compound, space group, case, method, remark, result, observed
tetragonal Ti4MoCu3, "P4/mmm, No. 123", -, PBEsol+SOC, -, DOS within ~0.2 eV of EF 1.018 states/eV per atom; highest spin moment of any atom 0.612 μ_B; max. abs. orbital moment on a single atom 0.006 μ_B, -
cubic CaAgAuIn, "F-43m, No. 216", -, HISS, "doubtful: the cells may differ in a second way, such as a distortion that only some of them made, so their differences needn't come from the stated change", ω_max(Γ) of the simulation cell 206.1 cm-1, -
hexagonal Sr2NCl, "P6_3/mmc, No. 194", -, DD-RSH-CAM, -, calculated direct band gap 3.775 eV, -
orthorhombic CrIrTe, "Cmcm, No. 63", -, DFT-LDA, -, calculated VBM–CBM gap 0.00 eV, -
rhombohedral CaCd2Zn2Te5, "R3m, No. 160", +0.75% [0001] uniaxial strain, r²SCAN, -, calculated VBM–CBM gap 1.16 eV, -
tetragonal CuAu2Zn, "P4/mmm, No. 123", -, WC, doubtful: it relaxed to a cell whose proportions differ from the given one's by over 8%, ΔEf -0.18 eV/atom, -
hexagonal BN, "P-6m2, No. 187", P = 4.5 GPa, DFT-LDA, -, average volume per atom 7.9 Å^3/atom, BN (F-43m) at ambient pressure: volume = 5.91 Å³/atom (diffraction)
cubic ScPtAs, "F-43m, No. 216", -, WC, -, average volume per atom 19.0 Å^3/atom, -
fluorite-type CoSi2, Fm-3m, "-3% uniaxial strain along [111], other dimensions held", LAK, -, DOS within ~0.2 eV of EF 0.319 states/eV per atom; average Fermi velocity 7.803 10⁵ m/s; energy difference ΔE with respect to the unstrained lattice 12.45 meV per atom; axial stress under uniaxial loading (tensile positive) -10.48 GPa, -
orthorhombic Ru3Zn2Si, "Cmmm, No. 65", -, GGA-PBEsol, -, DOS within ~0.2 eV of EF 0.961 states/eV per atom; shear modulus (VRH average) 87.79 GPa; Hill-averaged Young's modulus 232.9 GPa; Hill-averaged Poisson ratio 0.327; longitudinal wave velocity of the polycrystalline aggregate 5.866 km/s; shear sound speed (polycrystalline) 2.977 km/s, -
Nb2Si, I4/mcm, -, GGA-PBEsol, -, average volume per atom 16.0 Å^3/atom, -
trigonal ZnS, "P3m1, No. 156", -, Stillinger-Weber (force field), -, average volume per atom 19.7 Å^3/atom, "ZnS (16-layer polytype, P63mc): volume = 19.78 Å³/atom (diffraction)"
hexagonal MgLu2N, "P6_3/mmc, No. 194", -, HSEsol, -, calculated VBM–CBM gap 0.00 eV, -
Hf2V3Pt, R-3m, -, revTPSS, -, DOS within ~0.2 eV of EF 0.826 states/eV per atom, -
CdSb-type ZnAs, -, -0.8% [010] uniaxial strain, r²SCAN, -, calculated VBM–CBM gap 0.62 eV, unstrained ZnAs (Pbca): band gap = 0.9 eV (diffuse reflectance)
tetragonal KNaCdTe2, "I-4m2, No. 119", -, WC, -, lowest ω_opt(Γ) (< 0 if imaginary) 50.69 cm-1, -
hexagonal BaPd3Au2, "P6/mmm, No. 191", -, HSE, -, DOS within ~0.2 eV of EF 0.310 states/eV per atom, -
rhombohedral Li2Cd2PSb, "R3m, No. 160", -, AM05, -, lowest ω_opt(Γ) (< 0 if imaginary) 50.50 cm-1, -
trigonal TlSbTeO6, "P312, No. 149", (0001) plane strained biaxially by -1%, r²SCAN, -, lowest ω_opt(Γ) (< 0 if imaginary) 46.20 cm-1; average electronic part of the relative permittivity 3.464; n∞ (orientational average) 1.861; double refraction (ne − no) -0.071, -
V2SiO5, I41/amd, -, MACE-MPA-0 (machine-learned potential), -, incompressibility 168 GPa, -
rhombohedral AlB3N3Sb, "R3m, No. 160", -, MACE-MPA-0 (machine-learned potential), -, shear modulus (VRH average) 55.86 GPa; Hill-averaged Young's modulus 154.0 GPa; elastic stiffness c11 366.7 GPa; elastic stiffness c12 179.2 GPa; elastic stiffness c13 103.7 GPa; elastic stiffness c33 397.6 GPa, -
rhombohedral TiV2MoSe6, "R3, No. 146", -, r²SCAN, doubtful, average volume per atom 20.4 Å^3/atom, -
tetragonal CsAlO2, "I4_1/amd, No. 141", -, HSE, -, ρ 4.743 g/cm3; average nearest-neighbor distance ⟨dNN⟩ 2.163 Å; unit-cell parameter a 8.130 Å; Cs-site bond length averaged over the 4 nearest neighbours 3.371 Å, -
famatinite (Cu3SbS4), -, +2% [100] uniaxial strain, r2SCAN+D3(BJ)+SOC, -, average volume per atom 19.1 Å^3/atom, unstrained Cu3SbS4 (I-42m): volume = 19.49 Å³/atom (diffraction)